Calculated properties

In experiments on unstrained Li2O (Fm-3m), the volume is 8.22 Å³/atom (diffraction). rigid-ion Morse (force field) predicts that Li2O (lithium oxide) (P4_2/mnm) (uniaxial strain ε = +0.75% along [100]) has an atomic volume of 9.9 Å³ per atom.
DFT-PBEsol gives lead lanthanum titanium oxide (PbLa2TiO6) (R-3) (remark: without LO-TO splitting) a highest phonon wavenumber at q = 0 (without LO–TO splitting) of 642 cm-1.